Al3B5N8 [C2], biaxially strained by +3% in the (100) plane by HSE06@PBE -> calculated direct gap E_g,dir 4.242 eV
AlAs3GaIn [Imm2], biaxially strained by -1.5% in the (100) plane by GGA-PBE -> calculated direct gap E_g,dir 0.315 eV
In4SSe3 [Cm] by r2SCAN+D3(BJ) -> calculated direct gap E_g,dir 0.798 eV
GeO4Si [P2_1] by HSEsol -> calculated direct gap E_g,dir 6.446 eV
Ba3O9SrTa2 [P-3m1], biaxially strained by -0.8% in the (11-20) plane by HSEsol -> calculated direct gap E_g,dir 5.030 eV
NbO5Ta [P2/m], biaxially strained by +1.2% in the (001) plane by HSE06@PBE -> calculated direct gap E_g,dir 4.554 eV
GaO4TlZn [R3m], uniaxial ε_[11-20] = +2%, ε_⊥ = 0 by vdW-DF-cx -> calculated direct gap E_g,dir 0.285 eV
SnGeBi4Te8, sheet, +2% uniaxial strain in its plane, at right angles to a shortest lattice vector by HSEsol -> calculated direct gap E_g,dir 0.622 eV
rock-salt CaS by GW (G₀W₀@LDA) -> calculated direct gap E_g,dir 5.106 eV; vs experiment: smallest direct gap 5.3 eV
AlAs6Ga5 [Cm], biaxially strained by +1% in the (001) plane by r²SCAN -> calculated direct gap E_g,dir 0.929 eV
AlInO3 [R3c], biaxially strained by +1% in the (11-20) plane by HSE06@PBE -> calculated direct gap E_g,dir 3.970 eV
BaO3Ti [I4/m], biaxially strained by -2% in the (001) plane by GGA-PBE -> calculated direct gap E_g,dir 2.745 eV; vs experiment: unstrained BaO3Ti (P4mm): smallest direct gap 3.05 eV (298 K, optical absorption)
Al5GaP6 [Pmm2], keeping the GaAl5As6 lattice by r²SCAN -> calculated direct gap E_g,dir 2.070 eV
GaInN2 [R3m], biaxially strained by +0.75% in the (0001) plane by GLLB-SC -> calculated direct gap E_g,dir 0.863 eV; vs experiment: In0.5Ga0.5N (alloy, wurtzite, P63mc): band gap 1.75 eV (film, 295 K, optical absorption)
beta-GaSe [P6_3/mmc], biaxially strained by -1.5% in the (0001) plane by r2SCAN0 -> calculated direct gap E_g,dir 3.073 eV; vs experiment: unstrained GaSe (P63/mmc): smallest direct gap 1.97 eV (powder, diffuse reflectance)
MgO2Zn [R-3m], biaxially strained by -0.8% in the (0001) plane by PBE0@PBE -> calculated direct gap E_g,dir 5.317 eV; vs experiment: MgO2Zn (alloy, P63mc): band gap 4.5 eV (film)
Sb2SeTe2 [R3m], +1.6% biaxial strain in the (0001) plane by PBE+D3(BJ) (remark: doubtful: the gap is so narrow that the bands may be crossed or inverted) -> calculated direct gap E_g,dir 0.134 eV; vs experiment: unstrained Sb2SeTe2 (alloy, R-3m): band gap 0.42 eV (98 K, FTIR)
CdSeTeZn [P3m1], biaxially strained by -1% in the (11-20) plane by PBE0@PBE -> calculated direct gap E_g,dir 1.628 eV
MoO9W2 [Cmmm], biaxially strained by +3.6% in the (001) plane by HSE06@PBE -> calculated direct gap E_g,dir 2.302 eV
InGaAlSb3 [P3m1], -1% uniaxial strain along [1-100] by MS2 (remark: doubtful: the gap is so narrow that the bands may be crossed or inverted) -> calculated direct gap E_g,dir 0.059 eV
TeZn, biaxially strained by -1% in the (111) plane by HSE06 -> calculated direct gap E_g,dir 1.875 eV; vs experiment: unstrained TeZn (sphalerite, F-43m): band gap 2.25 eV (at Γ)
Al2NP [P3m1] by HSE06+D3(BJ) -> calculated direct gap E_g,dir 0.227 eV
K2LiS4V [Fddd] by HSE06 -> calculated direct gap E_g,dir 2.592 eV
AlIn2N3 [I-4m2] by HSE06@PBE -> calculated direct gap E_g,dir 1.349 eV
AlAs2In3P2 [Pmm2] by GW (G₀W₀@PBE) -> calculated direct gap E_g,dir 1.118 eV
GeN8Si5 [Cc] by GGA-PBEsol -> calculated direct gap E_g,dir 4.235 eV
Ge3N8Si3 [C2], biaxially strained by +2.4% in the (010) plane by HSE06@PBE -> calculated direct gap E_g,dir 4.005 eV
CdCl4Zn, free-standing 2D crystal, +0.5% in-plane biaxial strain by PW91 -> calculated direct gap E_g,dir 3.976 eV
SnSiO4 [Cmmm], at 2 GPa by GGA-PBEsol -> calculated direct gap E_g,dir 2.169 eV
HfSe2 [P21/c], +2% biaxial strain in the (100) plane by r²SCAN -> calculated direct gap E_g,dir 1.141 eV; vs experiment: unstrained HfSe2 (1T, P-3m1): smallest direct gap 2.02 eV (reflectivity)
BBe2F2O3Rb [R32], uniaxial ε_[0001] = -3%, ε_⊥ = 0 by LDA -> calculated direct gap E_g,dir 6.013 eV; vs experiment: unstrained BBe2F2O3Rb (R32): optical gap 8.18 eV (UV absorption edge)
ZnSe [P63mc], on the lattice of ZnS by PBE0@PBE -> calculated direct gap E_g,dir 3.679 eV; vs experiment: unstrained ZnSe (wurtzite, P63mc): band gap 2.8 eV